First-principles data

Task: estimate the DFT (LDA) result for BN in P6₃/mmc (-1% biaxial strain in the (0001) plane).
Answer: atomic volume 8.5 Å3/atom
As measured, unstrained BN (P63/mmc) has a volume of 9.04 Å³/atom (diffraction).

Task: estimate the DFT (PBEsol) result for Li₂Sn₂O₅ in Ccc2 (+1.5% uniaxial strain along [010]).
Answer: atomic volume 15.1 Å3/atom

Task: estimate the DFT (LDA) result for Ga2TeSe in R3m (-1.2% biaxial strain in the (0001) plane).
Answer: atomic volume 26.1 Å3/atom

Task: estimate the DFT (PBEsol) result for bct Sn in I4/mmm (started as I4/mmm).
Answer: atomic volume 26.2 Å3/atom
In the lab, it shows a volume of 29.51 Å³/atom (diffraction).

Task: estimate the DFT (r2SCAN) result for rock-salt ZrN.
Answer: atomic volume 12.1 Å3/atom
Experimentally, it has a volume of 11.99 Å³/atom (diffraction).

Task: estimate the DFT (r2SCAN) result for O3-type NaCrS₂.
Answer: atomic volume 17.9 Å3/atom
Measurements on it find a volume of 17.77 Å³/atom (300 K, diffraction).

Q: What does DFT (LDA) give for In4NAs3 in R3m (-1.2% biaxial strain in the (10-10) plane)?
A: The atomic volume is 23.7 Å3/atom.

Task: estimate the DFT (PBEsol) result for NiAl₂ in P3̄m1.
Answer: atomic volume 13.5 Å3/atom

Task: estimate the PET-OMat-S (machine-learned potential) result for TaWN2 in P3m1.
Answer: atomic volume 12.6 Å3/atom

Q: What does MACE-MPA-0 (machine-learned potential) give for Cs₄MgAs₂Cl₁₂ in R3̄m (+0.5% biaxial strain in the (10-10) plane)?
A: The atomic volume is 32.2 Å3/atom.

Q: What does r²SCAN+D3(BJ) give for NbMo2TaS8 in P-6m2 (at 1 GPa)?
A: The atomic volume is 18.3 Å3/atom.

Task: estimate the DFT (r2SCAN) result for galena (PbS).
Answer: atomic volume 26.7 Å3/atom
In experiments on it, the volume is 25.86 Å³/atom (120 K, diffraction).

Task: estimate the DFT (PBEsol) result for ordered Sc₀.₆Al₀.₄N in C2/m (+3% biaxial strain in the (100) plane).
Answer: atomic volume 10.6 Å3/atom

Q: What does DFT (PBE) give for ordered Al₀.₅In₀.₅N in R3̄m (+2.25% uniaxial strain along [0001])?
A: The atomic volume is 11.0 Å3/atom.

Task: estimate the PET-OMAD-S (machine-learned potential) result for ordered Ge₀.₆Si₀.₄ in R3̄m (-1.2% biaxial strain in the (0001) plane).
Answer: atomic volume 21.2 Å3/atom

Task: estimate the r²SCAN+rVV10 result for zinc-blende Sn₀.₅Ge₀.₅ (at 2 GPa).
Answer: atomic volume 27.6 Å3/atom